Q: What does HSE06 hybrid DFT give for Cu8SiS6 (Pmn21)?
A: The atomic volume is 16 Å3/atom.

Task: estimate the r2SCAN, against HSE06's band edges result for Ga on Zr's site in monoclinic ZrO2 (P21/c).
Answer: donor energy level below the bottom of the conduction band 4.20 eV, acceptor CTL w.r.t. VBM 1.01 eV, deepest defect energy level (above the VBM or below the CBM, whichever is closer) 1.01 eV, photon energy ħω_max at the maximum of the defect emission band 3.07 eV and classical energy barrier to non-radiative capture at the defect 2.05 eV

Task: estimate the r2SCAN+rVV10 result for the orthorhombic Li2 Mg1 S4 Sn1 (0 1 0) surface (Pmn2_1).
Answer: E_vac − E_VBM 6.4 eV

Q: What does the study of adsorption in BEEF-vdW (on RPBE's structures) give for the (100) surface of La2Y3Pt4 (P21/c)?
A: The BEEF-vdW uncertainty in the adsorption energy of CO is 0.24 eV.

Task: estimate the r2SCAN meta-GGA result for the monoclinic Ag2 Ge1 In2 S6 (0 0 1) surface (Cc).
Answer: surface energy γ 0.4 J/m²

Q: What does r2SCAN meta-GGA give for tetragonal Al2 Co3 Mn1 (P4/mmm) (remark: the magnetic order is undecided)?
A: The total magnetic moment per atom is 0.0 μB per atom.

Q: What does r2SCAN meta-GGA give for LiEu4B3N6 (Im-3m)?
A: The atomic volume is 14 Å3/atom.
When LiEu4B3N6 (Im-3m) is measured, the volume is 14.62 Å³/atom (diffraction).

Task: estimate the r2SCAN meta-GGA result for orthorhombic Bi1 Ca2 Na3 O6 (Fddd).
Answer: formation enthalpy -2.1 eV/atom

Task: estimate the r2SCAN meta-GGA result for rhombohedral Bi6 O12 Te1 (R-3).
Answer: formation enthalpy -1.3 eV/atom

Task: estimate the r2SCAN+U result for interstitial Al in CaFeO2 (P-421m) (remark: with one Fe atom pushed out of its site).
Answer: V(host + one Al atom) − V(host) 18.5 Å3

Q: What does r2SCAN meta-GGA give for the (210) surface of Mo3PdPtN (P213)?
A: The WF is 4.2 eV.

Q: What does the study of a defect (r2SCAN, along one configuration coordinate) give for Zr_V in monoclinic Mg1 O6 V2 (C2/m)?
A: The full width at half-maximum (FWHM) of the defect-related PL band at 300 K is 0.56 eV and the defect Huang-Rhys factor S is 13.1.

Task: estimate the r2SCAN meta-GGA result for rhombohedral Ba16 Cu1 Ge15 Si16 (R3).
Answer: formation enthalpy -0.5 eV/atom

Q: What does r2SCAN meta-GGA give for the (01-12) surface of ScInF6 (R-3) (remark: may be polar)?
A: The surface energy γ is 1.7 J/m².

Task: estimate the DD-RSH-CAM with spin-orbit coupling result for orthorhombic Na2 Se2 Zn1 (Ibam).
Answer: calculated band gap Eg 3.7 eV
In experiments on Na2 Se2 Zn1 (Ibam), the band gap is 2.9 eV (powder, diffuse reflectance).

Q: What does r2SCAN+rVV10 give for tetragonal BaCu2S2?
A: The G-modulus is 35 GPa and the elastic modulus (E) is 91 GPa.

Q: What does the Bethe-Salpeter equation (on r2SCAN's bands) give for monoclinic As8 F48 N8 S15 Te1 (Cm) (gap: HSE06)?
A: The Bethe-Salpeter binding energy Eb of the first singlet exciton is 2.154 eV, the total oscillator strength density of the lowest-lying bright exciton is 0.42 per nm³, the oscillator strength of the first bright exciton along its strongest polarization direction is 1.3 per nm³ and the exciton singlet–triplet splitting is 884.3 meV.

Q: What does r2SCAN+rVV10 give for rhombohedral Al2 Se2 Te1 (R-3m)?
A: The atomic volume is 23 Å3/atom.

Task: estimate the r2SCAN meta-GGA result for monoclinic In2 O9 Y4 (P2_1/c).
Answer: formation enthalpy -3.1 eV/atom

Task: estimate the a search for hops corrected in HSE06 (with a learned potential, which alone relaxed some or all structures) result for rhombohedral Mo1 O6 V3 (R3).
Answer: Em (Cu_i, lowest-barrier path, HSE06) 1.899 eV

Task: estimate the DFT (PBEsol) result for CdIn16Ge7Te32 (I-4).
Answer: total magnetic moment per atom 0.0 μB per atom

Q: What does r2SCAN meta-GGA give for hexagonal Gd2 Tl1 (P6_3/mmc)?
A: The bulk modulus K is 54 GPa.

Task: estimate the r2SCAN meta-GGA result for the tetragonal Er1 O4 Pa1 (1 0 1) surface (P4/mmm).
Answer: surface energy γ 1.0 J/m²

Task: estimate the RPBE result for the orthorhombic As1 O1 Zr3 (1 3 0) surface (Cmcm) (slab: large).
Answer: hydrogen adsorption energy calculated with the RPBE functional -0.997 eV

Task: estimate the r2SCAN+rVV10 result for SiTeS (P21/c).
Answer: bulk modulus K 14 GPa

Q: What does r2SCAN+rVV10 give for the cubic Cd6 Si1 Te8 (3 3 1) surface (F-43m)?
A: The surface energy γ is 0.3 J/m².

Q: What does r2SCAN+rVV10 give for AlTe (I4/mmm)?
A: The atomic volume is 25 Å3/atom.

Task: estimate the r2SCAN meta-GGA result for the orthorhombic B4 Mn2 Ta1 (0 0 1) surface (Immm) (remark: on (001), nearest to Mn).
Answer: kinetic barrier to dissociative adsorption of H2 gas with the r2SCAN meta-GGA 0.3 eV, r2SCAN transition-state energy for H2 dissociation 0.30 eV and DFT-r2SCAN energy of side-by-side H2 dissociation products 0.13 eV

Task: estimate the the study of adsorption in HSE06+D4 (starting from r2SCAN's structures) result for the tetragonal Gd1 Na1 O2 (0 0 1) surface (I4_1/amd) (slab: large).
Answer: HSE06-D4 adsorption energy of CO -1.05 eV

Q: What does r2SCAN meta-GGA give for the orthorhombic B2 La1 Ru2 (1 1 1) surface (Fddd) (remark: on (111), C next to La and Ru, H to B and Ru)?
A: The DFT-r2SCAN energy of side-by-side CH4 dissociation products is -0.61 eV.

Task: estimate the the study of a defect (r2SCAN, against HSE06's band edges) result for Rh_Ti in n = 3 Ruddlesden–Popper Sr4Ti3O10.
Answer: energy of formation of the defect with the Fermi energy at the gap centre, in the growth limit that favours it -0.24 eV

Q: What does r2SCAN+rVV10 give for monoclinic Hg1 Na2 Si1 Te4 (C2) (non-spin-polarized)?
A: The density is 5.09 g/cc and the cohesive energy is 2.73 eV/atom.